DFT results

- CaLu2O4 (space group Pnma): r2SCAN lattice thermal conductivity along the most conductive direction at 300 K (BTE, r2SCAN) 5.26 W m-1 K-1, lattice thermal conductivity enhancement on isotopic purification at 300 K (r2SCAN) 0.34 %
- LiTaF6 (space group R-3): r2SCAN+D4 bulk modulus K 16 GPa
- bixbyite lutetia: G0W0 with spin-orbit coupling computed bandgap energy 5.7 eV; vs experimental value: band gap = 5.5 eV (optical edge)
- Mg2IrSn (space group No. 216): r2SCAN volume per atom 17 Å^3/atom
- Li2TiSiO5 (space group P4/nmm): r2SCAN+U volumetric mass density 3.10 g/cm^3, formation energy ΔEcp relative to the most competing phases -12 meV per atom
- MgCdSe2 (space group No. 33): r2SCAN bulk modulus K 50 GPa
- Zr7Te (space group No. 225): r2SCAN volume per atom 23 Å^3/atom
- Bi3B5O12 (space group Pnma): HSE06+D3 computed bandgap energy 4.8 eV
- Rh2Sn3S3 (space group R-3): r2SCAN volumetric mass density 6.55 g/cm^3, formation energy ΔEcp relative to the most competing phases -59 meV per atom, cohesive energy Ec 4.33 eV atom⁻¹
- AlSb (space group F-43m): r2SCAN BTE-calculated LTC along the a axis at 300 K using r2SCAN 61.38 W m-1 K-1, lattice thermal cond. κ_latt ∥ b (T = 300 K, r2SCAN, Boltzmann eq.) 61.38 W m-1 K-1, c-axis lattice thermal conductivity at 300 K from the Boltzmann transport equation with r2SCAN 61.38 W m-1 K-1, r2SCAN BTE mean free path Λ50 at 50% thermal conductivity accumulation at 300 K 344.2 nm, direction-averaged phonon thermal conductivity of the isotopically pure crystal at 300 K from the Boltzmann transport equation with r2SCAN 64.90 W m-1 K-1, four-phonon contribution to the total scattering rate of heat-carrying phonons at 300 K (BTE, r2SCAN) 23.7 %; vs experimental value: thermal conductivity = 0.57 W/(cm K) (300 K, lattice part), thermal conductivity = 0.6 W/(cm K) (298 K, lattice part)
- Nb3Te2 (space group No. 139), (001) face: r2SCAN+rVV10 electron work function 3.9 eV
- Li2SiS3 (space group No. 9), (110) face: r2SCAN+rVV10 surface formation energy 0.5 J/m2
- Ag2BeSiTe4 (space group No. 121): HSE06 net magnetic moment μ 0.0 μB/atom
- BaSr4O5 (space group No. 166): r2SCAN volume per atom 18 Å^3/atom
- BaPd2In2 (space group No. 11): r2SCAN+rVV10 volume per atom 24 Å^3/atom
- Ba6P3O (space group No. 36): r2SCAN+rVV10 volumetric mass density 4.29 g/cm^3, formation energy ΔEcp relative to the most competing phases 58 meV per atom, cohesive energy Ec 4.15 eV atom⁻¹, electronic density of states at the Fermi level N(EF) 0.24 per eV per atom
- Nb4ZnSi (space group No. 124), (221) face: r2SCAN electron work function 4.0 eV
- YNiSi2 (space group No. 63): r2SCAN volume per atom 16 Å^3/atom
- BeHfTe (space group No. 63): r2SCAN net magnetic moment μ 0.0 μB/atom
- dilead molybdate (Pb2MoO5) (space group No. 12): HSE06 computed minimum direct energy gap 4.27 eV, volumetric mass density 6.77 g/cm^3, formation energy ΔEcp relative to the most competing phases -16 meV per atom; vs experimental value: density = 7.1 g/cm³ (single crystal)
- Ag2CuSbSe4 (space group No. 121): r2SCAN formation energy from the elements -0.2 eV atom⁻¹
- Cs4FeMo3O12 (space group No. 9): r2SCAN+U shear modulus G 10 GPa, elastic modulus (E) 28 GPa
- lanthanum zirconate pyrochlore: HSE06 lattice thermal conductivity κa at 300 K (Boltzmann transport, HSE06 hybrid functional) 2.10 W m-1 K-1, κ_lat along the b axis at 300 K from the phonon Boltzmann equation in HSE06 2.10 W m-1 K-1, phonon thermal conductivity along c at 300 K from Boltzmann transport calculations with the HSE06 hybrid functional 2.10 W m-1 K-1, phonon mean-free-path at a normalised accumulated thermal conductivity of 0.5 at 300 K (Peierls–Boltzmann equation, HSE06) 23.5 nm, average isotopically pure lattice thermal conductivity at 300 K (BTE, HSE06) 2.10 W m-1 K-1, four-phonon scattering fraction for heat-carrying phonons at 300 K (BTE, HSE06) 16.3 %; vs experimental value: thermal conductivity = 1.56 W/(m K) (pyrochlore)
- Y3AuO (space group No. 63): r2SCAN+rVV10 bulk modulus K 93 GPa
- Pm3Tm (space group No. 194): r2SCAN bulk modulus K 36 GPa
- SrMg2Ga2N4 (space group Cm): MPB, on r2SCAN+rVV10 with the gap of HSE06 minimum pitch between two waveguides at 1310 nm 1651 nm
- Mg4VO5 (space group C2/m), temperature: 300: r2SCAN+U (remark: without scattering by spins) r2SCAN+U phonon thermal conductivity in the a direction at 300 K from Boltzmann transport theory 27.57 W m-1 K-1, c-axis lattice thermal conductivity at 300 K from the Boltzmann transport equation with r2SCAN+U 25.74 W m-1 K-1
- Zn2NiSeO6 (space group No. 146), temperature: 300: HSE06 four-phonon scattering fraction for heat-carrying phonons at 300 K (BTE, HSE06) 14.2 %, phonon mean-free-path at a normalised accumulated thermal conductivity of 0.5 at 300 K (Peierls–Boltzmann equation, HSE06) 34.7 nm
- PtAsP (space group No. 198): G0W0 with spin-orbit coupling computed bandgap energy 1.1 eV
- LiBa3Ti5Ta3O21 (space group No. 36), (112) face: r2SCAN surface formation energy 1.1 J/m2
- TmCuO2 (space group R-3m): r2SCAN volume per atom 15 Å^3/atom
- Y3C2 (space group No. 12): r2SCAN volume per atom 21 Å^3/atom